Simulation summary

Formula, Symmetry, System, observed, Theory, Remark, Result
brunogeierite (GeFe2O4), -, (111) in-plane biaxial strain of -0.75%, "GeFe2O4 (Fd-3m): ordered moment = 3 μB (for Fe, give or take 0.1, in a non-coplanar order with six propagation vectors, by neutron diffraction, on a single crystal)", PBEsol, -, electronic density of states near the Fermi level (within about 0.4 eV) 0.447 states/eV per atom; spin polarization near the Fermi level -98.73 %; largest local spin magnetic moment μ_spin 3.408 μB; E_strained − E_unstrained 0.771 meV atom⁻¹
GaB7N4P4, Pmm2, -, -, PBE+D3(BJ), doubtful: the gap is so narrow that the bands may be crossed or inverted, computed band gap 0.0 eV
rhombohedral LaGa5Al2O12, "R3, no. 146", -, -, MACE-MPA-0 (machine-learned potential), -, volume per atom 10 Å^3/atom
tetragonal ZrRuNiSi2, "I-4m2, no. 119", -, -, MACE-MPA-0 (machine-learned potential), -, volume per atom 15 Å^3/atom
CsCl-type thallium chloride, -, -, "band gap = 3.2 eV (single crystal, luminescence excitation spectra)", GW (G0W0 from PBE), -, computed band gap 3.2 eV
orthorhombic Na4Mg2SeS3, "Fmm2, no. 42", uniaxially strained by +3% along [010], -, LDA, -, volume per atom 25 Å^3/atom
rhombohedral YAl3O6, "R3, no. 146", uniaxially strained by -1.2% along [0001], -, LDA, -, mean ε_trans 0.231 %
TaNb2V3N6, Pm, -, -, PET-OMat-S (machine-learned potential), -, B0 328 GPa
chalcopyrite AgInSe2, I-42d, -, volume = 27.00 Å³/atom (diffraction), PBE, -, volume per atom 29 Å^3/atom
tetragonal MgNiPCl, "I-4m2, no. 119", -, -, RPBE, -, computed band gap 0.0 eV
rhombohedral HgCd2Zn2S5, "R3m, no. 160", (0001) in-plane biaxial strain of +2%, -, PBEsol, -, electron effective mass 0.09 mₑ
rhombohedral AlGaSe2Te, "R3m, no. 160", using the ScGaSe2Te cell parameters, -, PBE+D3(BJ), -, mean nearest-neighbour distance 2.649 Å; average of the 6 shortest interatomic distances from the Al site 2.659 Å
B2 AlRh, Pm-3m, -, -, LDA, doubtful, electronic density of states near the Fermi level (within about 0.2 eV) 0.272 states/eV per atom; average vF 5.459 10⁵ m/s
orthorhombic PdSbI, "Pca2_1, no. 29", (001) in-plane biaxial strain of -1.5%, -, PBE+D3(BJ), -, maximum first-shell bond length around iodine 3.095 Å; strain perpendicular to the (001) plane 1.853 %
Hf2ZrSnO8, Amm2, -, -, PBE, without LO-TO splitting, highest optical phonon frequency at Γ 681 1/cm
trigonal AgInOS, "P3m1, no. 156", -, -, MACE-MPA-0 (machine-learned potential), -, ΔHf -0.5 eV atom⁻¹